Calculations on a free-standing 2D crystal of Sc2C2IBr (constrained to the Y2C2IBr lattice) with GGA-PBE yield a density of states within about 0.2 eV of the Fermi energy of 0.387 states/eV per atom.

Calculations on RbNaTiF6 in F-43m with rSCAN (remark: doubtful: it includes the strain energy of another functional's geometry) yield a ΔH_f of -3.47 eV atom⁻¹.

With GGA-PBE, we obtain for tetragonal Ba2SrHf3O9 in No. 123 a single-crystal elastic constant C33 of 314.6 GPa, a single-crystal elastic constant C44 of 84.45 GPa, a Hill-averaged Poisson ratio of 0.242, a v_L (polycrystal) of 6.035 km s⁻¹, a polycrystalline shear wave velocity of 3.521 km s⁻¹ and a Debye characteristic temperature from elastic data of 474.8 K.

Calculations on orthorhombic Hf2VRu3Si3 in No. 38 with SevenNet-0 (machine-learned potential) yield a B_0 of 199 GPa.

With SCAN, we obtain for rhombohedral CdZnNI in No. 160 (remark: doubtful: it includes the strain energy of another functional's geometry) a ΔH_f of 0.14 eV atom⁻¹.

Calculations on NbP in P-6m2 with PET-OMat-S (machine-learned potential) yield a B_0 of 184 GPa. In experiments on NbP (I41md), the bulk modulus is 207 GPa (synchrotron XRD in a diamond anvil cell).

Calculations on MgZnFe2F10 in C2 with r²SCAN (remark: not the ground state) yield a maximum atom-resolved spin moment of 4.288 μB.

Calculations on hexagonal MnFeGe2 in No. 191 ((0001) in-plane biaxial strain of +0.5%) with DFT-LDA yield a magnetic moment of 0.66 μB/atom.

With GGA-PBEsol, we obtain for alpha-quartz beryllium fluoride in No. 152 ((0001) in-plane biaxial strain of +1.5%) (remark: without LO-TO splitting) a highest-frequency Γ mode without LO–TO splitting of 852 1/cm.

Calculations on monoclinic Sn2Ge2STe3 in No. 8 ((010) in-plane biaxial strain of -2%) with GGA-PBE yield an elastic strain energy of 5.356 meV/atom and an average in-plane stress (tensile positive) of -1.513 GPa.

Calculations on InGaAsP in Pmm2 with GGA-PBE yield a volume of 25.0 Å^3/atom.

Calculations on rhombohedral Sb in R-3m (+0.75% biaxial strain in the (11-20) plane) with GGA-PBE yield a volume of 32.4 Å^3/atom. When unstrained Sb (R-3m) is measured, the volume is 29.99 Å³/atom (78 K, diffraction).